Computed values

| Compound | Space group | System | Theory | Remark | Result | experimental value |
|---|---|---|---|---|---|---|
| Au2AgPd4 | #12 | - | PET-OMat-S (machine-learned potential) | - | G_VRH 35.29 GPa; Young's modulus E in the Hill approximation 97.80 GPa; highest Gamma-point phonon wavenumber of the calculated cell 188.4 1/cm; energy relative to the ordered C2/c structure 0.220 meV per atom; ν_H 0.386; v_L (polycrystal) 3.754 km s⁻¹ | - |
| C14 Cr2Ta | - | - | LDA | doubtful: it includes the strain energy of another functional's geometry | formation energy per atom -0.1 eV atom⁻¹ | Cr2Ta (Fd-3m): formation enthalpy -26.99 kJ/mol (298 K, heat capacity combined with earlier thermochemical measurements) |
| Ga8Se5S3 | #156 | external pressure of 2 GPa | r2SCAN+D3(BJ) | - | cell volume per atom 22 A^3/atom | - |
| Al3CuIn3Ge2 | #189 | - | PBEsol | - | cell volume per atom 19 A^3/atom | - |